{"compound": "Cd₃CaO₄", "space_group": "Cmmm", "system": "+1% biaxial strain in the (001) plane", "method": "DFT (r2SCAN)", "E_strained − E_unstrained [meV atom⁻¹]": 1.765, "average in-plane stress (tensile positive) [GPa]": 2.219}
{"compound": "C₂H₃P", "space_group": "Cmc2₁", "system": "on the lattice of C2H3As", "method": "DFT (LDA)", "directionally averaged hole effective mass (harmonic mean) [mₑ]": 2.154}
{"compound": "RuCu₃Al₈", "space_group": "C222", "system": "+3.6% biaxial strain in the (010) plane, other dimensions held", "method": "DFT (LDA)", "density of states within about 0.4 eV of the Fermi energy [states/eV per atom]": 0.430}
{"compound": "C₇H₃F₂As", "space_group": "P2₁/m", "system": "at 4 GPa", "method": "HSE12s", "computed E_g (direct) [eV]": 2.877}
{"compound": "Rb₂NbBr₂I₄", "space_group": "I4/mmm", "method": "DFT-PBEsol", "density of states within about 0.2 eV of the Fermi energy [states/eV per atom]": 0.928}
{"compound": "In₂AlAs₂Sb", "space_group": "P-3m1", "method": "LDA (VWN)", "density of states within about 0.2 eV of the Fermi energy [states/eV per atom]": 0.481}
{"compound": "B2PAs", "space_group": "I-42d", "system": "+1.6% uniaxial strain along [001]", "method": "GFN1-xTB (tight binding)", "effective mass of electrons [mₑ]": 0.40}
{"compound": "CaCuO₂", "space_group": "Cmmm", "system": "at 8 GPa", "method": "DFT-PBEsol", "density of states within about 0.2 eV of the Fermi energy [states/eV per atom]": 0.263}
{"compound": "Y₃ScO₆", "space_group": "R3", "system": "-0.8% uniaxial strain along [0001]", "method": "DFT (r2SCAN)", "remark": "doubtful", "directionally averaged hole effective mass (harmonic mean) [mₑ]": 2.578}
{"compound": "NiZnC4N4", "space_group": "P42/mcm", "system": "at 3 GPa", "method": "DFT-PBEsol", "V/N [Å³/atom]": 16.1}
{"compound": "HfMoVS₆", "space_group": "P312", "method": "sX-LDA", "computed band gap E_g [eV]": 0.00}
{"compound": "η-AuSn₄", "space_group": "Ccce", "system": "+2% biaxial strain in the (001) plane", "observed": "unstrained AuSn4 (Aea2): volume 24.84 Å³/atom (diffraction)", "method": "DFT-PBEsol", "V/N [Å³/atom]": 25.4}
{"compound": "AgPbSeF", "space_group": "P4/nmm", "method": "LC-ωPBE", "computed band gap E_g [eV]": 6.21}
{"compound": "NbRe₂S₄Se₂", "space_group": "P3m1", "method": "DFT (LDA)", "density of states within about 0.2 eV of the Fermi energy [states/eV per atom]": 0.725}
{"compound": "Y3Ta2N5O2", "space_group": "I4/mmm", "method": "rMS-RPBEl", "computed band gap E_g [eV]": 0.53}
{"compound": "Na₂IrF₆", "space_group": "P-31m", "system": "at 2.5 GPa", "method": "HISS", "computed band gap E_g [eV]": 3.25}
{"compound": "ordered LaPd₂Ga₀.₅Al₁.₅", "space_group": "P-4m2", "system": "-3.6% uniaxial strain along [001]", "method": "DFT-PBEsol", "σ (uniaxial, tension positive) [GPa]": -2.064}
{"compound": "TaS₂", "space_group": "R-3m", "system": "at 2 GPa", "observed": "TaS2 (Fmm2) at ambient pressure: volume 35.06 Å³/atom (diffraction)", "method": "DFT (LDA)", "V/N [Å³/atom]": 17.8}
{"compound": "Yb₃Ag₂HgGe₃", "space_group": "Cm", "method": "DFT (r2SCAN)", "V/N [Å³/atom]": 21.1}
{"compound": "L10 RhMn", "method": "DFT-PBEsol", "bulk modulus B_0 [GPa]": 195}
{"compound": "LaMnIn₅", "space_group": "P4/mmm", "method": "r²SCAN+SOC", "density of states within about 0.2 eV of the Fermi energy [states/eV per atom]": 0.489, "maximum magnitude of the site-projected orbital moment [Bohr magnetons]": 0.007}
{"compound": "GeO2", "space_group": "C2/m", "observed": "GeO2 (P42/mnm): volume 9.22 Å³/atom (diffraction)", "method": "DFT-PBEsol", "V/N [Å³/atom]": 21.5}
{"compound": "TaSb₂PO₁₀", "space_group": "Fmmm", "system": "at 8 GPa", "method": "DFT (r2SCAN)", "lattice constant a [angstrom]": 6.764, "length of lattice vector b [angstrom]": 7.353, "lattice parameter c [angstrom]": 12.09, "calculated density [g/cm^3]": 6.798, "mean nearest-neighbour distance [angstrom]": 1.784, "mean distance between the antimony site and the 6 closest atoms [angstrom]": 1.914}
{"compound": "Pb₂NaCuS₂F₂", "space_group": "P-4m2", "method": "DFT (r2SCAN)", "effective mass of electrons [mₑ]": 0.47}
{"compound": "CuF₃", "space_group": "C2/m", "system": "+3% shear strain between [010] and [001]", "method": "PBEsol+DMFT", "largest screened d-shell local moment in the paramagnetic phase [Bohr magnetons]": 1.799, "largest instantaneous d-shell moment m_inst [Bohr magnetons]": 1.846}
{"compound": "CsRbCdFeH₆", "space_group": "P3m1", "method": "hybrid DFT (HSE06)", "formation enthalpy [eV per atom]": -0.12}
{"compound": "Bi₃O₄Cl", "space_group": "P4/mmm", "system": "on the lattice of Bi3O4Br", "method": "DFT (r2SCAN)", "G_VRH [GPa]": 25.82, "Young's modulus (Voigt–Reuss–Hill average) [GPa]": 67.64, "elastic stiffness coefficient c11 [GPa]": 141.3, "elastic stiffness coefficient c12 [GPa]": 74.97, "elastic stiffness coefficient c13 [GPa]": 22.28}
{"compound": "Zn₃Sb₂", "space_group": "P-3m1", "observed": "Zn3Sb2 (phase not stated): formation enthalpy -30.5 kJ/mol, or -0.0632 eV/atom (298 K)", "method": "DFT (r2SCAN)", "formation enthalpy [eV per atom]": 0.04}
{"compound": "Pt2Co3In3", "space_group": "P-62m", "method": "DFT (r2SCAN)", "density of states within about 0.2 eV of the Fermi energy [states/eV per atom]": 0.519, "spin polarization around the Fermi energy [%]": -15.99, "maximum site-projected spin moment [Bohr magnetons]": 1.782}
{"compound": "CsLiZnTe2", "space_group": "I-4m2", "method": "DFT-PBEsol", "effective mass of electrons [mₑ]": 0.18}
{"compound": "NbW₂Pt₂Al₄", "space_group": "C222", "method": "DFT (r2SCAN)", "lattice constant a [angstrom]": 4.765, "length of lattice vector b [angstrom]": 8.489, "lattice parameter c [angstrom]": 6.911, "calculated density [g/cm^3]": 11.39, "mean nearest-neighbour distance [angstrom]": 2.638, "min. Al–1NN distance [angstrom]": 2.599}
{"compound": "Na₂LiMnH₆", "space_group": "P-3m1", "method": "DFT (LDA)", "formation enthalpy [eV per atom]": -0.24}